Relaxed structures from a DFT study of Pb on Ta's site in Ta3N5 (Cmcm)

They can include metastable forms and reference structures, such as a clean host or a free molecule. Learned potentials proposed many of the starting structures, and made any amorphous part.

A periodic cell (N50PbTa29, charge -1), relaxed in r2SCAN with forces of up to 0.23 eV/Å left:
80
Lattice="0 -10.2616 0 0 0 10.2984 -9.6807 -5.1308 0" pbc="T T T"
Ta -7.746 -11.629 0.607
Ta -3.867 -11.627 0.612
Ta -9.676 -6.544 0.595
Ta -5.803 -6.496 0.615
Ta -1.927 -6.503 0.608
N -5.79 -12.235 0.733
N -7.738 -7.119 0.747
N -3.89 -7.106 0.726
N 0.001 -7.034 0.651
N -1.939 -1.979 0.753
N -9.671 -14.959 1.093
N -7.732 -9.776 1.226
N -3.863 -9.775 1.223
N -5.82 -4.644 1.224
N -1.959 -4.645 1.223
N -7.651 -12.584 2.573
Pb -0.007 -8.336 2.573
Ta -7.748 -8.248 2.573
Ta -3.892 -8.234 2.573
N -9.68 -7.558 2.572
N -5.815 -7.534 2.571
N -2.04 -7.448 2.572
Ta -5.802 -3.099 2.571
Ta -1.952 -3.119 2.57
N -3.865 -2.411 2.571
N -7.72 -9.776 3.922
N -3.862 -9.775 3.922
N -5.816 -4.643 3.922
N -1.955 -4.645 3.922
N -9.671 -14.961 4.056
N -5.791 -12.236 4.41
N -7.738 -7.118 4.393
N -3.892 -7.108 4.416
N -1.94 -1.982 4.391
Ta -7.748 -11.631 4.537
Ta -3.869 -11.627 4.536
N -0.002 -7.033 4.487
Ta -5.807 -6.494 4.533
Ta -1.93 -6.499 4.537
Ta -9.677 -6.546 4.557
Ta -7.727 -8.897 5.764
Ta -3.87 -8.886 5.762
Ta -0.001 -8.921 5.828
Ta -5.81 -3.757 5.761
Ta -1.953 -3.765 5.764
N -7.737 -13.427 5.929
N -9.678 -8.315 5.906
N -5.804 -8.291 5.92
N -1.937 -8.297 5.929
N -3.871 -3.158 5.915
N -7.707 -10.736 6.381
N -3.864 -10.741 6.374
N -5.814 -5.61 6.374
N -1.982 -5.604 6.381
N -0.005 -0.509 6.419
N -5.794 -12.952 7.721
N -9.676 -12.921 7.723
Ta -7.713 -12.27 7.723
Ta -3.855 -12.276 7.723
N -7.736 -7.841 7.724
N -3.879 -7.822 7.723
Ta -9.669 -7.183 7.723
Ta -5.8 -7.145 7.724
Ta -1.94 -7.139 7.722
N -1.938 -2.711 7.721
N -0.001 -0.509 9.027
N -7.694 -10.736 9.062
N -3.86 -10.74 9.068
N -5.809 -5.609 9.07
N -1.973 -5.603 9.06
N -7.737 -13.429 9.516
N -5.805 -8.293 9.528
N -1.939 -8.296 9.516
N -3.872 -3.158 9.53
N 0.001 -3.183 9.539
Ta -0.003 -8.92 9.612
Ta -7.731 -8.894 9.68
Ta -3.874 -8.886 9.679
Ta -5.814 -3.755 9.681
Ta -1.953 -3.764 9.679

A periodic cell (N50PbTa29, charge +1), relaxed in r2SCAN with forces of up to 0.14 eV/Å left:
80
Lattice="0 -10.2616 0 0 0 10.2984 -9.6807 -5.1308 0" pbc="T T T"
Ta -7.687 -11.63 0.6
Ta -3.846 -11.635 0.629
N -0.003 -7.17 0.601
Ta -9.675 -6.54 0.565
Ta -5.824 -6.502 0.626
Ta -1.988 -6.498 0.599
N -5.787 -12.229 0.733
N -3.894 -7.108 0.725
N -1.943 -2.017 0.748
N -7.732 -7.152 0.75
N -7.74 -9.801 1.216
N -3.869 -9.775 1.227
N -1.94 -4.667 1.213
N -5.813 -4.643 1.226
N -0.007 -0.007 1.839
N -7.654 -12.573 2.577
Ta -7.765 -8.272 2.573
Ta -3.904 -8.243 2.576
Pb -0.008 -8.144 2.594
N -5.8 -7.533 2.574
N -2.037 -7.424 2.575
Ta -5.788 -3.11 2.576
Ta -1.921 -3.138 2.571
N 0 -2.625 2.579
N -3.878 -2.405 2.571
N -0.01 -10.255 3.239
N -7.727 -9.796 3.932
N -3.864 -9.772 3.923
N -1.945 -4.663 3.933
N -5.817 -4.64 3.926
N -5.786 -12.23 4.415
N -7.732 -7.145 4.388
N -3.896 -7.109 4.423
N -1.946 -2.011 4.389
Ta -3.848 -11.631 4.522
Ta -9.677 -6.531 4.54
Ta -5.826 -6.499 4.524
Ta -7.688 -11.62 4.558
N -0.004 -7.151 4.575
Ta -1.991 -6.487 4.558
Ta -7.746 -8.868 5.762
Ta -3.904 -8.892 5.756
Ta -5.779 -3.761 5.758
Ta -1.943 -3.734 5.759
N -9.679 -8.261 5.919
N -5.822 -8.288 5.933
N -3.858 -3.153 5.926
N -7.711 -13.438 5.959
Ta 0 -8.705 5.998
N -1.964 -8.304 5.962
N -0.001 -0.394 6.258
N -7.693 -10.724 6.382
N -3.857 -10.734 6.368
N -5.808 -5.603 6.37
N -2.009 -5.59 6.383
N -9.679 -12.874 7.735
N -5.752 -12.913 7.724
Ta -7.58 -12.21 7.732
Ta -3.816 -12.238 7.724
N -7.776 -7.776 7.718
N -3.922 -7.791 7.725
Ta -9.668 -7.06 7.707
Ta -5.839 -7.113 7.723
Ta -2.085 -7.082 7.727
N -1.899 -2.648 7.717
N -7.676 -10.729 9.068
N -3.85 -10.735 9.078
N -5.812 -5.605 9.077
N -1.999 -5.597 9.065
N -9.677 -5.527 9.151
N -7.713 -13.44 9.495
Ta -0.004 -8.716 9.475
N -9.679 -8.279 9.5
N -5.824 -8.291 9.514
N -1.966 -8.309 9.492
N -3.858 -3.157 9.52
Ta -7.748 -8.873 9.69
Ta -3.909 -8.895 9.692
Ta -5.779 -3.765 9.691
Ta -1.942 -3.742 9.687

A periodic cell (N50PbTa29, charge +1, atomic moments summing to 1.5 μB), relaxed in r2SCAN with forces of up to 0.99 eV/Å left:
80
Lattice="0 -10.2616 0 0 0 10.2984 -9.6807 -5.1308 0" pbc="T T T"
N -0.002 -7.132 0.536
Ta -9.67 -6.63 0.5
Ta -7.689 -11.632 0.614
Ta -3.848 -11.618 0.631
Ta -5.818 -6.486 0.626
Ta -1.981 -6.498 0.613
N -5.773 -12.229 0.709
N -3.904 -7.109 0.702
N -7.738 -7.125 0.761
N -1.936 -2.002 0.754
N -7.721 -9.793 1.205
N -3.863 -9.761 1.23
N -1.96 -4.661 1.206
N -5.817 -4.627 1.229
N -0.031 -0.152 1.901
N -7.607 -12.48 2.575
Ta -7.767 -8.283 2.572
Ta -3.911 -8.209 2.575
Pb -0.005 -8.173 2.583
N -9.679 -7.879 2.579
N -5.799 -7.505 2.573
N -2.08 -7.336 2.574
Ta -5.776 -3.076 2.575
Ta -1.918 -3.148 2.571
N -3.877 -2.382 2.572
N -0.028 -0.159 3.205
N -7.705 -9.79 3.941
N -3.858 -9.759 3.918
N -1.968 -4.658 3.942
N -5.821 -4.627 3.922
N -5.774 -12.229 4.437
N -7.738 -7.123 4.383
N -3.906 -7.111 4.444
N -1.94 -2 4.389
Ta -7.69 -11.625 4.542
Ta -3.849 -11.615 4.522
Ta -5.822 -6.485 4.523
Ta -1.984 -6.491 4.538
N -0.003 -7.121 4.622
Ta -9.673 -6.62 4.625
Ta -7.729 -8.892 5.769
Ta -3.909 -8.885 5.754
Ta -5.775 -3.754 5.756
Ta -1.96 -3.755 5.767
N -9.678 -8.292 5.924
N -5.828 -8.281 5.934
N -3.853 -3.148 5.931
N -7.708 -13.44 5.96
Ta -0.004 -8.684 6.002
N -1.968 -8.312 5.963
N -9.68 -5.524 6.277
N -7.667 -10.723 6.39
N -3.861 -10.73 6.367
N -5.806 -5.597 6.368
N -2.035 -5.591 6.388
N -5.74 -12.912 7.724
Ta -7.564 -12.208 7.729
Ta -3.809 -12.229 7.725
N -7.782 -7.768 7.72
N -3.933 -7.794 7.724
N 0.001 -7.703 7.727
Ta -5.847 -7.103 7.722
Ta -2.102 -7.074 7.725
Ta -9.667 -7.043 7.712
N -1.892 -2.64 7.72
N -7.646 -10.724 9.057
N -3.853 -10.73 9.08
N -5.809 -5.599 9.076
N -2.035 -5.594 9.059
N -9.676 -5.526 9.155
Ta -0.005 -8.688 9.45
N -7.709 -13.442 9.49
N -9.679 -8.3 9.509
N -5.829 -8.281 9.514
N -1.968 -8.315 9.487
N -3.853 -3.152 9.517
Ta -7.729 -8.893 9.677
Ta -3.912 -8.886 9.691
Ta -5.775 -3.758 9.691
Ta -1.961 -3.758 9.678

A periodic cell (N50PbTa29, atomic moments summing to 0.8 μB), relaxed in r2SCAN with forces of up to 0.41 eV/Å left:
80
Lattice="0 -10.2616 0 0 0 10.2984 -9.6807 -5.1308 0" pbc="T T T"
N -0.004 -7.126 0.539
Ta -9.673 -6.551 0.541
Ta -7.692 -11.63 0.615
Ta -3.843 -11.626 0.628
Ta -5.828 -6.494 0.625
Ta -1.982 -6.496 0.613
N -5.774 -12.234 0.708
N -7.728 -7.157 0.747
N -3.906 -7.113 0.701
N -1.944 -2.022 0.746
N -7.727 -9.798 1.213
N -3.862 -9.766 1.23
N -1.957 -4.664 1.212
N -5.823 -4.633 1.227
N -9.678 -5.252 1.883
N -7.609 -12.488 2.573
Ta -7.773 -8.275 2.574
Ta -3.911 -8.21 2.574
Pb -0.008 -8.189 2.578
N -5.799 -7.507 2.574
N -2.083 -7.343 2.572
Ta -5.78 -3.079 2.574
Ta -1.914 -3.139 2.574
N 0.001 -2.725 2.578
N -3.88 -2.383 2.571
N 0.001 -0.129 3.241
N -7.711 -9.796 3.933
N -3.856 -9.765 3.918
N -1.969 -4.662 3.935
N -5.825 -4.632 3.92
N -5.776 -12.235 4.435
N -7.728 -7.154 4.397
N -3.907 -7.115 4.443
N -1.948 -2.021 4.397
Ta -7.694 -11.624 4.538
Ta -3.845 -11.624 4.523
Ta -5.831 -6.491 4.524
Ta -1.984 -6.491 4.538
N -0.004 -7.122 4.611
Ta -9.676 -6.545 4.593
Ta -7.742 -8.878 5.763
Ta -3.906 -8.886 5.753
Ta -5.778 -3.758 5.755
Ta -1.948 -3.743 5.763
N -9.679 -8.286 5.937
N -5.824 -8.291 5.942
N -3.857 -3.156 5.935
N -7.708 -13.446 5.958
Ta -0.002 -8.692 5.992
N -1.967 -8.314 5.964
N 0 -0.389 6.296
N -7.673 -10.726 6.383
N -3.861 -10.733 6.367
N -5.808 -5.602 6.369
N -2.022 -5.592 6.383
N -5.748 -12.913 7.723
N -9.679 -12.841 7.724
Ta -7.573 -12.199 7.728
Ta -3.814 -12.236 7.724
N -7.776 -7.771 7.72
N -3.925 -7.791 7.724
Ta -9.667 -7.057 7.717
Ta -5.841 -7.111 7.723
Ta -2.092 -7.069 7.725
N -1.901 -2.643 7.72
N -7.648 -10.726 9.061
N -3.851 -10.733 9.077
N -5.81 -5.602 9.076
N -2.033 -5.593 9.059
N -9.678 -5.518 9.146
N -7.71 -13.446 9.49
Ta -0.004 -8.693 9.454
N -5.826 -8.292 9.505
N -1.968 -8.314 9.487
N -3.856 -3.157 9.512
N 0.001 -3.162 9.501
Ta -7.743 -8.879 9.687
Ta -3.911 -8.887 9.691
Ta -5.777 -3.759 9.69
Ta -1.948 -3.747 9.687

A periodic cell (N50PbTa29, charge -3), relaxed in r2SCAN with forces of up to 0.25 eV/Å left:
80
Lattice="0 -10.2616 0 0 0 10.2984 -9.6807 -5.1308 0" pbc="T T T"
N -0.001 -6.975 0.549
Ta -9.675 -6.545 0.543
Ta -7.753 -11.635 0.625
Ta -3.86 -11.615 0.608
Ta -5.811 -6.486 0.612
Ta -1.92 -6.504 0.622
N -5.766 -12.239 0.7
N -7.74 -7.118 0.744
N -3.914 -7.119 0.684
N -1.933 -1.978 0.746
N -9.677 -14.998 1.019
N -7.719 -9.775 1.226
N -3.856 -9.762 1.228
N -5.826 -4.631 1.228
N -1.97 -4.642 1.222
Ta -5.78 -13.31 2.572
N -7.564 -12.444 2.576
Pb -0.008 -8.337 2.573
Ta -7.767 -8.25 2.572
Ta -3.909 -8.185 2.573
N -9.679 -7.647 2.57
N -5.822 -7.497 2.573
N -2.132 -7.307 2.572
Ta -1.925 -3.118 2.569
N -3.854 -2.385 2.569
N -7.714 -9.773 3.924
N -3.855 -9.762 3.917
N -5.828 -4.63 3.917
N -1.963 -4.64 3.924
N -0.006 -9.866 4.126
N -5.764 -12.24 4.443
N -7.742 -7.116 4.397
N -1.936 -1.981 4.395
Ta -7.755 -11.634 4.521
Ta -3.861 -11.615 4.543
N -3.915 -7.118 4.457
Ta -5.815 -6.484 4.534
Ta -1.921 -6.499 4.525
N -0.001 -6.969 4.598
Ta -9.679 -6.544 4.609
Ta -0.001 -8.954 5.832
Ta -7.727 -8.915 5.768
Ta -3.875 -8.877 5.76
Ta -5.808 -3.752 5.761
Ta -1.956 -3.782 5.768
N -7.733 -13.444 5.931
N -9.678 -8.372 5.906
N -5.811 -8.292 5.923
N -1.94 -8.318 5.938
N -3.866 -3.156 5.919
N -7.654 -10.737 6.395
N -3.869 -10.739 6.378
N -5.808 -5.609 6.377
N -2.033 -5.606 6.392
N -9.672 -5.684 6.462
N -5.786 -12.967 7.721
N -9.674 -12.858 7.721
Ta -7.719 -12.268 7.722
Ta -3.856 -12.283 7.724
N -7.729 -7.857 7.722
N -3.887 -7.831 7.723
Ta -9.667 -7.231 7.729
Ta -5.803 -7.156 7.723
Ta -1.932 -7.139 7.722
N -1.948 -2.729 7.722
N -9.672 -5.685 8.975
N -7.648 -10.738 9.056
N -3.866 -10.741 9.064
N -5.811 -5.61 9.064
N -2.023 -5.605 9.052
N -7.734 -13.445 9.514
N -9.679 -8.379 9.532
N -5.811 -8.295 9.521
N -1.94 -8.319 9.506
N -3.869 -3.16 9.527
Ta -0.001 -8.956 9.609
Ta -7.727 -8.913 9.678
Ta -3.876 -8.878 9.679
Ta -5.811 -3.754 9.681
Ta -1.961 -3.782 9.674

A periodic cell (N50PbTa29, charge -2, atomic moments summing to 0.8 μB), relaxed in r2SCAN with forces of up to 0.23 eV/Å left:
80
Lattice="0 -10.2616 0 0 0 10.2984 -9.6807 -5.1308 0" pbc="T T T"
Ta -7.749 -11.633 0.618
Ta -3.863 -11.621 0.609
N 0 -7.005 0.604
Ta -9.675 -6.545 0.571
Ta -5.808 -6.492 0.614
Ta -1.923 -6.504 0.615
N -5.777 -12.237 0.717
N -7.739 -7.118 0.746
N -3.902 -7.113 0.705
N -1.935 -1.979 0.749
N -9.678 -14.978 1.058
N -7.726 -9.776 1.226
N -3.86 -9.769 1.226
N -5.823 -4.638 1.225
N -1.963 -4.644 1.223
N -7.61 -12.516 2.573
Pb -0.006 -8.337 2.573
Ta -7.757 -8.249 2.573
Ta -3.901 -8.209 2.573
N -9.679 -7.6 2.571
N -5.82 -7.515 2.572
N -2.083 -7.382 2.572
Ta -5.791 -3.074 2.571
Ta -1.939 -3.118 2.569
N -3.859 -2.398 2.571
N -7.718 -9.775 3.923
N -3.859 -9.769 3.92
N -5.823 -4.636 3.919
N -1.959 -4.642 3.924
N -9.672 -14.977 4.087
N -5.777 -12.239 4.425
N -7.741 -7.118 4.396
N -3.905 -7.113 4.436
N -1.938 -1.98 4.392
Ta -7.751 -11.633 4.53
Ta -3.865 -11.62 4.54
N -0.002 -7.001 4.538
Ta -5.812 -6.488 4.534
Ta -1.926 -6.5 4.529
Ta -9.679 -6.543 4.582
Ta -7.727 -8.905 5.766
Ta -3.873 -8.882 5.761
Ta -0.001 -8.939 5.829
Ta -5.809 -3.755 5.761
Ta -1.955 -3.772 5.766
N -7.734 -13.436 5.929
N -9.679 -8.34 5.905
N -5.808 -8.293 5.922
N -1.938 -8.307 5.932
N -3.869 -3.157 5.917
N -7.684 -10.736 6.388
N -3.866 -10.74 6.376
N -5.811 -5.609 6.375
N -2.005 -5.605 6.387
N -0.004 -0.529 6.441
N -5.79 -12.96 7.721
N -9.675 -12.891 7.721
Ta -7.716 -12.269 7.723
Ta -3.855 -12.28 7.724
N -7.733 -7.849 7.723
N -3.882 -7.826 7.723
Ta -9.668 -7.206 7.727
Ta -5.801 -7.152 7.724
Ta -1.936 -7.138 7.722
N -1.943 -2.721 7.722
N -9.672 -5.66 9.001
N -7.674 -10.737 9.058
N -3.862 -10.741 9.066
N -5.81 -5.61 9.067
N -1.996 -5.605 9.057
N -7.736 -13.437 9.516
N -9.68 -8.345 9.535
N -5.808 -8.295 9.523
N -1.939 -8.308 9.512
N -3.87 -3.159 9.529
Ta -0.002 -8.938 9.613
Ta -7.729 -8.904 9.679
Ta -3.875 -8.882 9.68
Ta -5.811 -3.755 9.68
Ta -1.957 -3.773 9.677

A periodic cell (N50PbTa29, charge -1), relaxed in r2SCAN with forces of up to 0.24 eV/Å left:
80
Lattice="0 -10.2616 0 0 0 10.2984 -9.6807 -5.1308 0" pbc="T T T"
Ta -7.739 -11.634 0.631
Ta -3.87 -11.627 0.623
Ta -9.676 -6.492 0.592
Ta -5.802 -6.498 0.625
Ta -1.93 -6.505 0.635
N -9.68 -12.223 0.742
N -5.806 -12.226 0.761
N -7.746 -7.091 0.76
N -3.874 -7.096 0.759
N -1.935 -1.96 0.762
N -7.736 -9.787 1.236
N -3.891 -9.777 1.228
N -0.003 -9.773 1.182
N -1.946 -4.656 1.236
N -5.798 -4.646 1.228
N -0.001 -2.478 2.549
N -7.741 -12.696 2.563
Ta -7.74 -8.258 2.57
Ta -0.013 -8.259 2.572
Ta -3.886 -8.243 2.571
N -5.808 -7.559 2.557
N -1.944 -7.568 2.562
Ta -5.818 -3.111 2.576
Ta -1.961 -3.127 2.57
N -3.876 -2.428 2.559
N -9.679 -14.977 3.789
N -7.708 -9.781 3.922
N -3.878 -9.777 3.924
N -1.966 -4.65 3.92
N -5.798 -4.644 3.926
N -0.003 -7.027 4.324
N -5.797 -12.224 4.366
N -7.734 -7.109 4.357
N -3.885 -7.094 4.361
Ta -9.677 -6.525 4.424
N -1.945 -1.982 4.361
Ta -7.748 -11.638 4.527
Ta -3.865 -11.635 4.529
Ta -5.81 -6.501 4.535
Ta -1.933 -6.504 4.532
Ta -7.738 -8.9 5.759
Ta -3.88 -8.892 5.755
Ta -5.797 -3.759 5.764
Ta -1.935 -3.767 5.756
N -7.67 -13.354 5.931
Pb 0 -8.966 5.884
N -9.677 -8.378 5.894
N -5.802 -8.265 5.911
N -2.008 -8.221 5.936
N -3.87 -3.136 5.91
N 0.001 -0.71 6.336
N -7.692 -10.729 6.375
N -3.84 -10.74 6.374
N -5.833 -5.608 6.377
N -1.991 -5.599 6.376
N -5.778 -12.943 7.747
Ta -3.851 -12.275 7.725
N -7.735 -7.881 7.743
Ta -9.673 -7.198 7.715
Ta -5.809 -7.146 7.73
N -1.937 -2.744 7.739
N -9.679 -12.815 7.834
Ta -7.701 -12.239 7.751
N -3.897 -7.819 7.754
Ta -1.958 -7.107 7.757
N -9.674 -5.613 9.037
N -7.706 -10.731 9.085
N -3.861 -10.739 9.071
N -5.809 -5.607 9.072
N -1.973 -5.599 9.088
N -7.728 -13.425 9.543
N -1.949 -8.295 9.546
N -5.812 -8.28 9.56
N 0 -3.181 9.583
N -3.868 -3.148 9.558
Ta -7.745 -8.882 9.689
Ta -3.883 -8.887 9.678
Ta -0.004 -8.877 9.651
Ta -5.804 -3.758 9.682
Ta -1.945 -3.749 9.691

A periodic cell (N50PbTa29, charge +1), relaxed in r2SCAN with forces of up to 1.21 eV/Å left:
80
Lattice="0 -10.2616 0 0 0 10.2984 -9.6807 -5.1308 0" pbc="T T T"
Ta -7.727 -11.597 0.598
Ta -3.865 -11.606 0.586
Ta -9.619 -6.452 0.561
Ta -5.749 -6.448 0.581
N -5.796 -12.199 0.734
N -7.69 -7.055 0.731
Ta -1.903 -6.512 0.669
N -1.901 -1.956 0.731
N -9.65 -12.209 0.756
N -3.843 -7.097 0.761
N -9.643 -14.895 1.19
N -3.885 -9.761 1.211
N -7.68 -9.738 1.196
N -1.992 -4.651 1.233
N -5.793 -4.621 1.188
Ta -7.628 -8.248 2.535
N -9.646 -7.567 2.479
N -1.911 -7.566 2.544
Ta -5.83 -3.104 2.538
Ta -2.005 -3.091 2.511
N -3.877 -2.413 2.521
N -7.747 -12.701 2.558
Ta -3.821 -8.274 2.609
N -5.735 -7.563 2.577
Ta -9.661 -13.43 2.674
N -0.018 -9.861 3.897
N -7.74 -9.722 3.913
N -5.683 -4.628 3.901
N -1.855 -4.6 3.865
N -3.667 -9.777 3.952
Ta -9.663 -6.612 4.181
N -5.815 -12.222 4.304
N -0.009 -7.054 4.343
N -7.686 -7.022 4.327
N -1.945 -2.008 4.341
Ta -1.863 -6.394 4.387
Ta -7.783 -11.618 4.523
Ta -3.91 -11.635 4.5
N -3.78 -7.159 4.467
Ta -5.732 -6.458 4.517
Ta -7.772 -8.812 5.727
Ta -3.994 -8.956 5.819
Ta -5.736 -3.694 5.755
Ta -1.893 -3.728 5.769
N -7.604 -13.271 5.892
N -5.855 -8.263 5.92
N -9.679 -8.012 5.875
N -3.789 -3.111 5.871
Pb -9.189 -14.723 6.231
N -4.386 -10.78 6.276
N -1.875 -5.696 6.272
N -5.839 -5.564 6.349
N -7.814 -10.648 6.356
N -1.994 -9.715 6.525
N -1.86 -10.844 7.001
N -3.757 -7.789 7.591
N -5.737 -12.907 7.719
Ta -7.692 -12.169 7.691
Ta -3.773 -12.201 7.688
N -7.754 -7.712 7.731
Ta -5.783 -7.098 7.698
N -1.91 -2.99 7.741
N -9.649 -12.812 7.766
Ta -1.834 -6.985 7.827
Ta -0.058 -2.018 7.803
N -3.783 -10.703 9.05
N -9.642 -5.55 9.017
N -5.728 -5.572 9.043
N -7.691 -10.675 9.069
N -1.869 -5.592 9.107
N -7.707 -13.372 9.501
N -9.658 -8.25 9.514
N -5.747 -8.253 9.466
N -3.842 -3.103 9.528
Ta -7.683 -8.829 9.642
N -1.911 -8.271 9.556
Ta -5.782 -3.703 9.623
Ta -9.644 -13.93 9.711
Ta -3.824 -8.855 9.683
Ta -1.951 -3.712 9.709

A periodic cell (N50PbTa29, charge +3), relaxed in r2SCAN with forces of up to 0.23 eV/Å left:
80
Lattice="0 -10.2616 0 0 0 10.2984 -9.6807 -5.1308 0" pbc="T T T"
Ta -7.753 -11.647 0.628
Ta -3.883 -11.629 0.61
Ta -9.642 -6.473 0.607
Ta -5.77 -6.473 0.618
N -7.711 -7.095 0.743
Ta -1.923 -6.546 0.688
N -1.918 -1.972 0.73
N -9.674 -12.25 0.768
N -5.815 -12.241 0.752
N -3.864 -7.11 0.778
N -7.678 -9.785 1.227
N -3.876 -9.778 1.221
N -0.004 -9.791 1.178
N -2.031 -4.662 1.236
N -5.837 -4.643 1.214
Ta -7.658 -8.281 2.548
N -9.668 -7.595 2.475
Ta -2.029 -3.116 2.505
N -3.889 -2.413 2.542
N -7.746 -12.725 2.587
Ta -3.848 -8.287 2.599
N -5.767 -7.553 2.594
N -1.933 -7.597 2.574
Ta -5.825 -3.123 2.556
Ta -9.653 -13.463 2.702
N -9.567 -15.024 3.924
N -7.772 -9.76 3.93
N -3.871 -9.779 3.932
N -5.616 -4.651 3.903
N -1.858 -4.59 3.891
Ta -0.013 -1.504 4.18
N -7.72 -7.068 4.349
N -0.024 -7.065 4.33
N -5.803 -12.25 4.38
Ta -1.872 -6.386 4.41
N -1.967 -2.002 4.352
Ta -7.803 -11.651 4.531
Ta -3.888 -11.615 4.519
N -3.803 -7.16 4.507
Ta -5.757 -6.478 4.473
Ta -7.846 -8.861 5.742
Ta -5.709 -3.692 5.734
Ta -4.128 -8.87 5.802
Ta -1.909 -3.71 5.788
N -7.618 -13.308 5.907
N -5.906 -8.321 5.898
N -3.81 -3.151 5.924
N -0.017 -2.899 5.913
N -1.463 -9.819 5.963
N -1.663 -8.712 6.066
N -1.89 -5.66 6.291
N -6.043 -5.593 6.328
Pb -8.504 -4.91 6.321
N -3.985 -10.751 6.367
N -7.863 -10.697 6.367
N -3.802 -7.798 7.574
N -5.777 -12.942 7.739
Ta -3.883 -12.252 7.741
Ta -7.764 -12.204 7.714
N -7.715 -7.818 7.744
N -1.939 -2.733 7.748
N -0.002 -7.676 7.826
Ta -5.781 -7.115 7.765
Ta -1.852 -6.965 7.831
Ta 0.001 -2.145 7.935
N -0.033 -0.475 8.975
N -7.678 -10.731 9.091
N -3.817 -10.731 9.074
N -5.748 -5.601 9.056
N -1.88 -5.58 9.12
N -7.743 -13.42 9.521
N -5.749 -8.275 9.497
N -9.651 -8.349 9.556
N -1.948 -8.257 9.556
N -3.876 -3.151 9.563
Ta -7.654 -8.902 9.687
Ta -3.834 -8.892 9.707
Ta -0.007 -8.82 9.683
Ta -5.821 -3.728 9.661
Ta -1.996 -3.731 9.733

A periodic cell (N50PbTa29, atomic moments summing to 0.7 μB), relaxed in r2SCAN with forces of up to 0.32 eV/Å left:
80
Lattice="0 -10.2616 0 0 0 10.2984 -9.6807 -5.1308 0" pbc="T T T"
Ta -7.738 -11.633 0.628
Ta -3.876 -11.624 0.621
Ta -5.806 -6.498 0.623
Ta -1.939 -6.506 0.63
Ta 0.001 -1.377 0.599
N -0.003 -7.098 0.741
N -5.811 -12.226 0.759
N -7.75 -7.092 0.76
N -3.878 -7.097 0.759
N -1.941 -1.962 0.759
N -7.75 -9.785 1.23
N -3.897 -9.776 1.226
N -0.007 -9.779 1.209
N -1.934 -4.654 1.228
N -5.806 -4.645 1.226
N -0.004 -2.474 2.544
N -7.745 -12.686 2.565
Ta -7.736 -8.261 2.563
Ta -3.89 -8.245 2.568
Ta -0.014 -8.238 2.562
N -5.811 -7.562 2.556
N -1.949 -7.552 2.562
Ta -5.817 -3.113 2.572
Ta -1.966 -3.13 2.559
N -3.88 -2.43 2.558
N -0.006 -9.85 3.774
N -7.718 -9.784 3.92
N -3.871 -9.779 3.921
N -1.948 -4.652 3.916
N -5.8 -4.644 3.924
N -0.006 -7.056 4.337
N -5.8 -12.225 4.368
N -7.737 -7.115 4.354
N -3.89 -7.095 4.363
N -1.948 -1.992 4.359
Ta 0 -1.436 4.433
Ta -7.738 -11.637 4.524
Ta -3.865 -11.634 4.523
Ta -5.815 -6.5 4.533
Ta -1.952 -6.5 4.523
Ta -7.737 -8.901 5.765
Ta -3.886 -8.897 5.756
Ta -5.797 -3.761 5.763
Ta -1.94 -3.768 5.761
N -7.672 -13.353 5.932
Pb -0.003 -8.941 5.898
N -9.679 -8.361 5.887
N -5.806 -8.266 5.91
N -2.013 -8.216 5.933
N -3.87 -3.14 5.91
N 0 -0.682 6.323
N -7.705 -10.731 6.376
N -3.845 -10.744 6.37
N -5.843 -5.609 6.375
N -1.998 -5.601 6.374
N -5.78 -12.94 7.746
Ta -3.855 -12.273 7.723
N -7.743 -7.877 7.736
Ta -9.677 -7.178 7.715
Ta -5.814 -7.144 7.728
N -1.933 -2.736 7.733
Ta -7.695 -12.239 7.753
N -3.902 -7.82 7.752
N -0.004 -7.696 7.843
Ta -1.976 -7.105 7.758
N -9.679 -5.603 9.044
N -7.716 -10.73 9.082
N -3.861 -10.74 9.069
N -5.811 -5.607 9.071
N -1.972 -5.596 9.083
N -7.733 -13.423 9.545
N -1.954 -8.291 9.548
N -5.817 -8.277 9.557
N -0.001 -3.162 9.569
N -3.871 -3.15 9.553
Ta -7.743 -8.88 9.682
Ta -3.889 -8.889 9.675
Ta -0.007 -8.87 9.658
Ta -5.807 -3.76 9.68
Ta -1.954 -3.746 9.685
